Computed values

monoclinic Al2Te5 in C2/c was studied in rev-vdW-DF2, where its computed energy gap equals 0.73 eV.

zincblende ZnSe in F-43m was studied in QSGW with the vertex, where its QP energy gap at the vertex-corrected QSGW level equals 3.03 eV and its vertex-corrected QSGW direct band gap equals 3.03 eV. Experiment gives ZnSe (F-43m) a band gap of 2.7 eV (zincblende, 298 K) and a band gap of 2.7 eV (p-type).

Mn2Rh3Bi in P4/nmm was studied in r²SCAN, where its mean atomic volume equals 15.6 Å³ per atom.

Within r²SCAN, cubic Nd2Mn2O7 in Fd-3m is found to have an incompressibility of 198 GPa.

Within r²SCAN, the rhombohedral ScTi6Ru7 (01-12) surface in R-3 is found to have a work function of 3.67 eV.

rhombohedral Sr2Ir3Ga in R-3m was studied in r²SCAN, where its mean atomic volume equals 19.1 Å³ per atom.

monoclinic Y2GaVO6 in P21/c was studied in r²SCAN, where its incompressibility equals 201 GPa.

Within HSE, rhombohedral LuCuO2 in R-3m is found to have a computed energy gap of 3.88 eV.

Within r²SCAN, the fcc Rh (111) surface is found to have a work function of 5.13 eV. Experiment gives it a work function of 5.4 eV (fcc, (111) face).

Ag2S in P212121 was studied in r²SCAN, where its incompressibility equals 60 GPa.

monoclinic LiCu3ZnSi2S7 in Cc was studied in HSE, where its heat of formation equals -0.78 eV atom⁻¹.

hexagonal BaBeGeO4 in P63 (ion: Cu, by: interstitial, directions: 1) was studied in r2SCAN (on a learned potential's structures, which DFT didn't relax again where its forces were small, with any size correction from that potential's own relaxations) (remark: here with no correction for the supercell's size), where its migration energy Em of Cu_i along the easiest route equals 1.25 eV.